Simulation summary

Formula	Symmetry	System	Method	Volume per atom [Å³/atom]	lab value
Rb2Be2Br5Cl	Cm	-	DFT-r2SCAN	31	-
Mg4Te7O	R3, #146	-	DFT (LDA)	25	-
Hf2In2N	R-3m, #166	under 12 GPa pressure	DFT-PBEsol	17	-
CuPS3	P42/mnm	at 8 GPa	SCAN+rVV10	17	-
ordered Al0.25In0.75P0.5As0.25Sb0.25	P1, #1	-	DFT-HSE06	27	-
CaAl2Ga4	I4/mmm, #139	-	PET-MAD-S 1.6 (machine-learned potential)	19	-
NbRu2Ge	Fm-3m	-	rev-vdW-DF2	15	-
zinc(II) oxide	F-43m, #216	uniaxially strained by +4.5% along [001]	DFT-r2SCAN	12	unstrained ZnO (P63mc): volume 11.90 Å³/atom (298 K, diffraction)
indium tantalate	Cmmm, #65	-	PET-OMat-S (machine-learned potential)	13	InTaO4 (P2/c): volume 11.98 Å³/atom (diffraction)
In6NP5	Pmm2, #25	-	GFN1-xTB (tight binding)	25	-
TiSnTaS6	P3m1	-	optPBE-vdW	21	-
KRb3SeSO6	P3m1, #156	-	r2SCAN+D3(BJ)	20	-
Sc3Ru2In3	P-62m, #189	-	r2SCAN+D3(BJ)+SOC	19	-
ordered Si0.5Ge0.125Sn0.375	P2, #3	uniaxially strained by -1.2% along [001]	PET-MAD-S 1.6 (machine-learned potential)	25	-
Pb3Sn2SeTe4	I4mm, #107	under 6 GPa pressure	DFT-PBEsol	28	-
NbCu2Ag	P4/mmm, #123	-	DFT-r2SCAN	15	-
In3Al4P4As3	R3m, #160	-	DFT-PBEsol	24	-
Sc4Pd3PtBi4	P-43m, #215	-	PET-OMat-S (machine-learned potential)	23	-
zincblende gallium antimonide	-	-	AFQMC	28	-
Ga2AlPN2	P3m1, #156	-	PET-OMat-S (machine-learned potential)	14	-
PbFCl-type SrFI	-	-	AM05	28	-
tin carbide	P42/mnm, #136	uniaxially strained by +0.5% along [001]	rev-vdW-DF2	17	-
CoMn	Pm-3m	-	vdW-DF2	12	-
RbO2Cl	Cmcm, #63	-	PET-MAD-S 1.6 (machine-learned potential)	20	-
AcAg2BSe3S	P1	-	DFT-r2SCAN	22	-
PbRuF6	R-3, #148	-	DFT-PBEsol	16	-
A15 V3Sn	Pm-3n	-0.5% uniaxial strain along [110]	DFT-r2SCAN	15	unstrained V3Sn (Pm-3n): volume 14.99 Å³/atom (diffraction)
VCr3B2	Fmm2, #42	uniaxially strained by -0.8% along [001]	vdW-DF3-opt2	9	-
InSiS3	C2/m, #12	-	HSE06+D3(BJ)	21	-
La3Zn2	Immm, #71	-	SG4	27	-
LaNiSi	Fdd2	-	DFT-r2SCAN	20	-
SrPdAl3	I4mm, #107	-	vdW-DF3-opt1	21	-